Formula	Space group	expt.	Method	Cell volume per atom [Å3/atom]
rhombohedral indium(III) fluoride (InF3)	R-3c, #167	volume = 15.19 Å³/atom (diffraction)	PET-OMat-S (machine-learned potential)	16
orthorhombic silicon dioxide (SiO2)	Fddd, #70	SiO2 (P3221): volume = 12.55 Å³/atom (diffraction)	DFT (LDA)	13